{"formula": "marcasite-type RuSb2", "sg": "Pnnm", "xc": "r2SCAN+D3", "lattice constant a [angstrom]": 5.955, "unit cell dimension b [angstrom]": 6.683, "lattice parameter c [angstrom]": 3.190, "experiment": "a = 5.951, b = 6.674, c = 3.179 Å (diffraction, on the paper's own axes)"}
{"formula": "Cs2HgSe2 (cesium mercury selenide)", "sg": "Pbam", "xc": "vdW-DF3-opt2", "lattice constant a [angstrom]": 8.221, "unit cell dimension b [angstrom]": 10.230, "lattice parameter c [angstrom]": 4.734, "experiment": "a = 8.185, b = 10.33, c = 4.711 Å (100 K, diffraction, on the paper's own axes)"}
{"formula": "GaV4S8", "sg": "F-43m", "xc": "rVV10", "lattice constant a [angstrom]": 9.724, "experiment": "a = 9.665 Å (295 K, synchrotron powder X-ray diffraction)"}
{"formula": "orthorhombic CuGeO3", "sg": "Pmma", "xc": "r2SCAN", "lattice constant a [angstrom]": 8.505, "unit cell dimension b [angstrom]": 2.949, "lattice parameter c [angstrom]": 4.845, "experiment": "a = 4.796, b = 8.466, c = 2.94 Å (orthorhombic, paramagnetic undimerized, 295 K, Pbmm setting, X-ray and neutron powder diffraction, on the paper's own axes)"}
{"formula": "orthoferrite FeYO3", "xc": "PBEsol", "lattice constant a [angstrom]": 5.610, "unit cell dimension b [angstrom]": 7.516, "lattice parameter c [angstrom]": 5.220, "experiment": "a = 5.591, b = 7.604, c = 5.282 Å (powder XRD, on the paper's own axes)"}
{"formula": "A15 Nb3Pb", "sg": "Pm-3n", "xc": "vdW-DF-cx", "lattice constant a [angstrom]": 5.315, "experiment": "a = 5.333 Å (diffraction)"}
{"formula": "AgTaO3", "sg": "R3c", "xc": "HSE06", "lattice constant a [angstrom]": 5.532, "lattice parameter c [angstrom]": 13.760, "experiment": "a = 5.528, c = 13.716 Å (diffraction)"}
{"formula": "pyrite-type OsSe2", "xc": "LDA", "lattice constant a [angstrom]": 5.904, "experiment": "a = 5.945 Å (pyrite type)"}